First-principles data

1. B2 ZnAu: WC mean atomic volume 15.4 Å³/atom; vs experiment: volume 16.23 Å³/atom (diffraction)
2. VTiTa2C4 (No. 10), ε_biax = +1% in the (010) plane: rev-vdW-DF2 D(E) averaged from about 0.2 eV below to about 0.2 eV above EF 0.404 states/eV per atom
3. LaOs4Sb12 (Im-3), at 8 GPa: DFT-r2SCAN (remark: doubtful) D(E) averaged from about 0.4 eV below to about 0.4 eV above EF 0.302 states/eV per atom
4. ReAuAgCl6 (No. 146): PW91 direction-averaged hole mass mh (harmonic mean) 1.603 m0, maximum atom-resolved spin moment 2.054 μB
5. VMo2Ta3C6 (No. 6), (100) in-plane biaxial strain of -4.5%, no out-of-plane cell relaxation: DFT-PBE D(E) averaged from about 0.4 eV below to about 0.4 eV above EF 0.412 states/eV per atom, strain-induced change in total energy 119.1 meV/atom, half-trace of the in-plane stress tensor (compression negative) -43.05 GPa
6. MgZn4S5 (R3m), +3% biaxial strain in the (0001) plane: DFT-PBE a-axis lattice constant 3.999 Å, length of lattice vector c 46.79 Å, ρ_calc 3.429 g/cc, mean distance to the closest neighbouring atom 2.377 Å, distance from sulfur to the closest atom in its first coordination shell 2.359 Å, longest S–X distance (X = first-shell neighbor) 2.475 Å
7. ZrTaSi2 (No. 166): MACE-MPA-0 (machine-learned potential) single-crystal elastic constant C44 134.9 GPa, Voigt-Reuss-Hill Poisson ratio ν_VRH 0.250, speed of sound (longitudinal, polycrystalline) 5.506 km s⁻¹, speed of sound (shear waves, polycrystal) 3.181 km s⁻¹, Debye temperature ΘD from the average sound velocity 401.7 K
8. MoWSe3Te, nanosheet, uniaxially strained by -1.5% along a shortest lattice vector: HSE06@PBE theoretical band gap 1.87 eV